DFT results

Formula	Space group	Case	Functional	Remark	Result	experimental value
MgMnSnO₄	Imma, No. 74	-	PBE+U	-	maximum atom-resolved spin moment 4.600 μ_B	-
TaVMoSi₆	P2, No. 3	-	CHGNet 0.3.0 (machine-learned potential)	-	mean atomic volume 13.7 Å^3/atom	-
cubic zinc telluride	-	-	r2SCAN	-	mean atomic volume 28.6 Å^3/atom	volume 28.22 Å³/atom (diffraction)
HfNbTi₂Si₄	Pmm2, No. 25	under an applied pressure of 6 GPa	TPSS	-	density of states N(E) averaged over approximately EF ± 0.2 eV 0.557 states/eV per atom	-
GaVC₂	P3m1, No. 156	uniaxial [0001] strain of -0.75%	MACE-MPA-0+D3(BJ) (machine-learned potential)	-	mean atomic volume 11.7 Å^3/atom	-
Ba₂Hf₂Se₃Te₃	P6̄m2, No. 187	under an applied pressure of 2 GPa	PBE	-	mean atomic volume 30.6 Å^3/atom	-
CsNiCl3-type caesium cadmium bromide	-	-	LDA	-	mean atomic volume 31.8 Å^3/atom	CsCdBr3 (P63mc): volume 34.87 Å³/atom (293 K, diffraction)
Pb₂SSe	Amm2, No. 38	-	LDA	doubtful: it includes the strain energy of another functional's geometry	ΔEf -0.50 eV atom⁻¹	-
CoC₂N₂S₂	-	two-dimensional structure, uniaxial strain of +1.5% in the sheet plane, transverse to the shortest primitive vector	PBEsol	-	maximum atom-resolved spin moment 0.803 μ_B	-
Sc₃AlN₄	P4̄3m, No. 215	-	r2SCAN	-	a-axis length 4.756 Å; crystallographic density Dx 3.362 g/cm3; average nearest-neighbour interatomic distance 2.002 Å; shortest bond length from Sc to its first coordination sphere 2.102 Å; maximum distance from Sc to its first-shell neighbors 2.102 Å	-
NaLiTa₂O₆	R3, No. 146	-	mBJ	-	calculated lowest direct bandgap 4.626 eV	-
Zn₄Se₃Te	P3m1, No. 156	-	r2SCAN	-	Debye temperature from elastic wave velocities 262.1 K	-
MgZnO2	P-4m2	-	MACE-MPA-0 (machine-learned potential)	-	ΔEf -2.17 eV atom⁻¹	-
Ag₇In₃	P3m1, No. 156	uniaxial [0001] strain of -1.6%	LDA (VWN)	-	density of states N(E) averaged over approximately EF ± 0.2 eV 0.354 states/eV per atom	-
vanadium monoxide (VO)	R3̄m, No. 166	uniaxial [0001] strain of +0.5%	PBE+U	-	net magnetic moment μ 0.00 Bohr magnetons per atom	-
MnFe₃	Cmmm, No. 65	-	SevenNet-l3i5 (machine-learned potential)	-	bulk modulus K 103 GPa	-